Computed values

We ran r²SCAN+SOC on Rb2AuBi [Cmcm] and found that its calculated E_gap is 1.14 eV.
We ran mBEEF on Ta3Nb2 [C2/m, monoclinic] and found that its calculated E_gap is 0.00 eV.
We ran optB86b-vdW on In2Ga3As3P2 [R3m] and found that its calculated E_gap is 0.00 eV.
We ran HSE06 hybrid DFT on AgCuGeS2Te [Cm, monoclinic] (+1.5% biaxial strain in the (010) plane) and found that its calculated E_gap is 1.16 eV.
When GaAl2InBAs5 [Cm, monoclinic] is calculated with r2SCAN meta-GGA, the calculated E_gap is 0.91 eV.
When BaV2PdO8 [P-3] is calculated with HISS, the calculated E_gap is 4.09 eV.
When WC-type niobium(III) nitride [P-6m2, hexagonal] (+3.6% shear strain between [11-20] and [0001]) is calculated with PBEsol+DMFT, the calculated E_gap is 0.00 eV. Experimentally, unstrained NbN (phase not stated) has a band gap of 0 eV (a metal, no gap).
When ScSbF6 [C2/m, monoclinic] is calculated with HSE06 hybrid DFT, the calculated E_gap is 5.75 eV.
When Cd2MgS3 [P3m1, trigonal] (-2% biaxial strain in the (0001) plane) is calculated with GGA-PBEsol, the calculated E_gap is 1.39 eV.
When RbCs3Br4 [Cmmm, orthorhombic] (+3% uniaxial strain along [001], other dimensions held) is calculated with GGA-PBEsol, the calculated E_gap is 4.19 eV.
We ran B1WC on Bi2O2Se (bismuth oxyselenide) [I4/mmm, tetragonal] (-1.5% biaxial strain in the (110) plane) and found that its calculated E_gap is 1.26 eV.
We ran HSE06 hybrid DFT on CdIn2Te2Se2 [C2] and found that its calculated E_gap is 1.56 eV.
We ran HSE06 hybrid DFT on ThLi2GeSe4 [P2/m, monoclinic] and found that its calculated E_gap is 1.50 eV.
When Mg2Ca4SSe5 [C2/m, monoclinic] is calculated with evGW@r²SCAN, the calculated E_gap is 4.53 eV.
We ran HSE06 hybrid DFT on Ge3Sn11 [R3m, rhombohedral] and found that its calculated E_gap is 0.00 eV.
We ran DFT-LDA on MgCl2 [I-42d] and found that its calculated E_gap is 4.98 eV. Measurements on MgCl2 (R-3m) find a band gap of 9.2 eV.
We ran HSE06 hybrid DFT on CdAgLaSb2 [P3m1, trigonal] (+4.5% shear strain between [11-20] and [1-100]) and found that its calculated E_gap is 0.45 eV.
When PdMnFe2 [Cmmm, orthorhombic] is calculated with PBEsol+SOC (remark: not the ground state), the calculated E_gap is 0.00 eV.
When SrScS2Cl [C2/m] is calculated with GW (G₀W₀@r²SCAN), the calculated E_gap is 3.82 eV.
When N (elemental nitrogen) [Immm, orthorhombic] (at 3 GPa) is calculated with PBE0, the calculated E_gap is 9.36 eV. Experimentally, N2 (Pa-3) has an optical gap of 8.5 eV (film, 6 K, VUV absorption).
We ran HSE06 hybrid DFT on Sn2TiHfC4 [P3m1, trigonal] and found that its calculated E_gap is 1.79 eV.
We ran evGW0@PBEsol on SiAsN [P2_13, cubic] and found that its calculated E_gap is 1.29 eV.
When SnMnSr2O6 [I4/m, tetragonal] (-1.2% biaxial strain in the (001) plane) is calculated with r2SCAN meta-GGA, the calculated E_gap is 1.43 eV.
We ran PBEsol+DMFT on CuSiO3 (copper(II) metasilicate) [Pmma, orthorhombic] (remark: not the ground state) and found that its calculated E_gap is 3.96 eV. In experiments on CuSiO3 (dehydrated dioptase, R-3), the band gap is 3.52 eV (powder, 300 K, UV-VIS reflectance).